[DFT (PBE)] L11 CoPt (R-3m): density of electronic states g(E) within roughly 0.2 eV on either side of the Fermi level = 1.086 states/eV per atom, Fermi velocity averaged over the Fermi surface = 3.856 10⁵ m/s, spin polarization near E_F = -65.72 %, maximum spin magnetic moment on a single atom = 1.952 μB; vs measured: CoPt (CuAuI type, P4/mmm): ordered moment 1.6 μB (for Co, atomically ordered)
[DFT (LDA)] Pt-Cu compound PtCu (C2/m), (100) surface, 6.6 Å film (remark: doubtful: it includes the strain energy of another functional's geometry): surface energy = 2.6 J m-2
[DFT (PBEsol)] hexagonal close-packed strontium, (10-10) surface, 3.6 Å film: electron work function = 2.6 eV; vs measured: Sr (Fm-3m): work function 2.74 eV (approximate, photoelectric threshold)
[HSE06@PBE] wurtzite zinc sulfide, (11-20) surface, 7.6 Å film: theoretical minimum direct energy gap = 3.928 eV; vs measured: bulk ZnS (2H, P63mc): band gap 3.91 eV (2 K, gap at Gamma)
[revPBE] hafnium ditelluride (P-3m1), sheet, 5 layers: density of electronic states g(E) within roughly 0.2 eV on either side of the Fermi level = 0.282 states/eV per atom
[DFT (PBEsol)] ordered NiGe0.25Si0.75 (R3), Fe substituting for Ni (Fe_Ni) (next to 1 Ge, 6 Ni and 6 Si), 6.25% Fe: density of electronic states g(E) within roughly 0.4 eV on either side of the Fermi level = 0.386 states/eV per atom
[DFT (PBEsol)] MnP-type PdSi (Pnma): volume per atom = 15 A^3/atom; vs measured: volume 14.65 Å³/atom (diffraction)
[DFT (PBE)] scandium titanium nitride (ScTi3N4) (Pm-3m), neutral missing N atom (V_N) (next to 2 Sc and 4 Ti), 32-atom cell: density of electronic states g(E) within roughly 0.4 eV on either side of the Fermi level = 0.401 states/eV per atom
[MACE-MPA-0+D3(BJ) (machine-learned potential)] ordered Cd0.25Zn0.75O (P3m1), neutral missing O atom (V_O) (site 3 of 4), 32-atom cell, from the pure elements: defect formation enthalpy ΔH_f = 4.4 eV
[optB88-vdW] ordered Mg0.5Zn0.5Te0.25Se0.75 (R3m) (remark: doubtful: it includes the strain energy of another functional's geometry): mixing energy relative to MgZnSe2 and MgZnTe2 in the R3m structure = 43.54 meV/atom
[DFT (PBE)] EuGe2-type calcium disilicide, neutral interstitial C (C_i), 27-atom cell, Ca-rich (remark: doubtful: it includes the strain energy of another functional's geometry): defect formation enthalpy ΔH_f = 2.0 eV
[DFT (PBEsol)] AgIn, (100) film, about 7 Å thick (on the ordered crystal's own axes), with Sn for the outermost In: theoretical band-gap energy = 0.0 eV